{"compound": "TaWS4", "system": "V substituting for Ta in a sheet, 1 in 6", "method": "MACE-MPA-0 (machine-learned potential)", "energy of substitution [eV]": 0.63}
{"compound": "zinc-blende InP", "space_group": "F-43m", "system": "(110) surface, 16.6 Å film", "method": "DFT-PBE", "remark": "doubtful: it includes the strain energy of another functional's geometry", "E_surf [J/m²]": 0.58, "lab value": "surface energy 0.86 J/m² (single crystal, (110) face, indentation bend fracture)"}
{"compound": "Ga5 N6 Sc1", "space_group": "R3, No. 146", "system": "neutral nitrogen self-interstitial, 24-site supercell", "method": "DFT-PBE", "total spin moment per cell [μ_B]": 1, "maximum spin magnetic moment on a single atom [μ_B]": 0.672}
{"compound": "MgO", "space_group": "Fm-3m", "system": "(001) surface, 10.5 Å film", "method": "PBE+D2", "electron affinity (EA) [eV]": 1.57, "lab value": "MgO (Fm-3m): electron affinity 1 eV"}
{"compound": "Ge3 Si2 Sn1(010) slab", "space_group": "Imm2, No. 44", "system": "12.0-Å-thick slab passivated with hydrogen", "method": "HSE06@PBE", "theoretical E_g [eV]": 1.19}
{"compound": "Cl2 I1 Li3", "space_group": "I4/mmm, No. 139", "method": "DFT-r2SCAN", "theoretical direct band gap [eV]": 5.618}
{"compound": "rhombohedral CrBr3", "system": "two-dimensional crystal, 1 monolayer", "method": "DFT (LDA)", "electron affinity (EA) [eV]": 5.06}
{"compound": "C1 Mg1 N2", "space_group": "C2/m, No. 12", "method": "PET-OMat-S (machine-learned potential)", "volume [Å^3/atom]": 11.2}
{"compound": "Hg1 Te1(10-10) slab", "space_group": "P3_221, No. 154", "system": "film 5.2 angstroms in thickness", "method": "DFT-PBEsol", "E_surf [J/m²]": 0.40}
{"compound": "Cd1 Cu1 Hf1 O6 Sn1", "space_group": "R3, No. 146", "method": "r²SCAN+rVV10", "average DOS within approximately ±0.4 eV of the Fermi level [states/eV per atom]": 0.245, "DOS spin polarization near E_F [%]": -99.90, "maximum spin magnetic moment on a single atom [μ_B]": 0.671}
{"compound": "Bi1 Sb3 Se2 Te4", "space_group": "Cm, No. 8", "system": "neutral antimony on the selenium site (6-fold site), 30-site supercell", "method": "r²SCAN+D3(BJ)", "remark": "doubtful: the moment doesn't fit the electron count, so bands are partly filled on this k-mesh", "total spin moment per cell [μ_B]": 0.508, "maximum spin magnetic moment on a single atom [μ_B]": 0.051}
{"compound": "M-YTaO4(010) slab", "space_group": "C2/c, No. 15", "system": "film 16.6 angstroms in thickness", "method": "DFT-PBE", "E_surf [J/m²]": 1.28}
{"compound": "Cr3Si-type Mo3Os", "system": "substitutional silver on the osmium site, substituted fraction x = 1/8", "method": "DFT-PBEsol", "average DOS within approximately ±0.4 eV of the Fermi level [states/eV per atom]": 0.957}
{"compound": "Mo1 Se4 Te4 W3", "space_group": "Pm, No. 6", "method": "HSEsol", "theoretical E_g [eV]": 1.18}
{"compound": "C11b WSi2(001) slab", "system": "film 11.7 angstroms in thickness", "method": "DFT-PBEsol", "E_surf [J/m²]": 2.82}
{"compound": "Al1 Co1 Cu1 Ti1(110) slab", "space_group": "Pmm2, No. 25", "system": "film 4.4 angstroms in thickness", "method": "DFT-r2SCAN", "average DOS within approximately ±0.2 eV of the Fermi level [states/eV per atom]": 0.829}
{"compound": "Co1 Fe1 Ni1(100) slab", "space_group": "I4mm, No. 107", "system": "film 4.9 angstroms in thickness", "method": "DFT-PBEsol", "E_surf [J/m²]": 2.75}
{"compound": "HfZrS3Se", "space_group": "P3m1", "method": "DFT-PBE", "theoretical widest band gap in the vicinity of the Fermi level [eV]": 0.404, "theoretical energy separation between the highest filled and lowest empty states [eV]": 0.404}
{"compound": "ordered Cs0.2K0.8(010) slab", "space_group": "C2/m, No. 12", "system": "film 11.0 angstroms in thickness", "method": "DFT-r2SCAN", "remark": "doubtful", "electronic density of states at the Fermi level N(E_F) [states/eV per atom]": 1.027}
{"compound": "ZrTiSi2", "space_group": "Pmn21", "method": "PET-MAD-S 1.6 (machine-learned potential)", "incompressibility [GPa]": 132}
{"compound": "Fe(111) slab", "space_group": "Fm-3m, No. 225", "system": "film 9.8 angstroms in thickness", "method": "DFT-PBEsol", "remark": "doubtful", "E_surf [J/m²]": 3.11, "lab value": "Fe (Im-3m): mean surface energy 2 J/m² (rounded value)"}
{"compound": "Nb", "space_group": "Im-3m, No. 229", "method": "DFT-r2SCAN", "average DOS within approximately ±0.4 eV of the Fermi level [states/eV per atom]": 1.365, "isotropically averaged Drude plasma energy [eV]": 9.151, "orientation-averaged ρλ product [10⁻¹⁶ Ω m²]": 4.017, "lab value": "plasma energy 7.21 eV (from infrared Drude fit, optical), product of resistivity and mean free path 3.7 10⁻¹⁶ Ω m² (the empirical constant of Goodman and Kuhn)"}
{"compound": "O6 Sr2 Ti1 Zr1(100) slab", "space_group": "I4/m, No. 87", "system": "film 8.4 angstroms in thickness", "method": "SevenNet-l3i5 (machine-learned potential)", "E_surf [J/m²]": 0.97}
{"compound": "Mo1 S16 Sn3 W4", "space_group": "P-6m2, No. 187", "method": "DFT-PBE", "remark": "doubtful: it includes the strain energy of another functional's geometry", "ΔH_f [eV per atom]": -0.38}
{"compound": "alpha-quartz GeO2(0001) slab", "space_group": "P3_121, No. 152", "system": "film 11.5 angstroms in thickness", "method": "PW91", "electron affinity (EA) [eV]": 5.09}
{"compound": "BiSbSeTe2", "space_group": "R3m", "system": "sheet, 3 layers", "method": "DFT-r2SCAN", "theoretical direct band gap [eV]": 0.432}
{"compound": "ordered NaCl0.6Br0.4(100) slab", "space_group": "C2/m, No. 12", "system": "film 9.1 angstroms in thickness", "method": "PBE+D3", "valence band maximum below the vacuum level [eV]": 6.39}
{"compound": "C2 Nb1 V1(11-20) slab", "space_group": "P-6m2, No. 187", "system": "film 4.4 angstroms in thickness", "method": "DFT-r2SCAN", "vacuum work function [eV]": 3.83}
{"compound": "Cu3Sn", "space_group": "P63/mmc", "system": "neutral N interstitial, 24-atom cell", "method": "DFT (LDA)", "average DOS within approximately ±0.4 eV of the Fermi level [states/eV per atom]": 0.312}
{"compound": "S4 Se3 Sn2 Te1 W2", "space_group": "P3m1, No. 156", "method": "DFT-PBEsol", "remark": "doubtful: it includes the strain energy of another functional's geometry", "ΔE_mix vs. P3m1 SnWS2Se2 and P3m1 SnWS2Te2 [meV atom⁻¹]": 30.13}
{"compound": "In1 N3 Sc2", "space_group": "I4/mmm, No. 139", "system": "neutral indium on the scandium site, 30-site supercell", "method": "DFT-PBEsol", "theoretical widest band gap in the vicinity of the Fermi level [eV]": 0.790, "theoretical energy separation between the highest filled and lowest empty states [eV]": 0.790}
{"compound": "Al4 Cu1 Rh1(100) slab", "space_group": "I422, No. 97", "system": "film 12.0 angstroms in thickness", "method": "DFT-PBEsol", "E_surf [J/m²]": 1.74}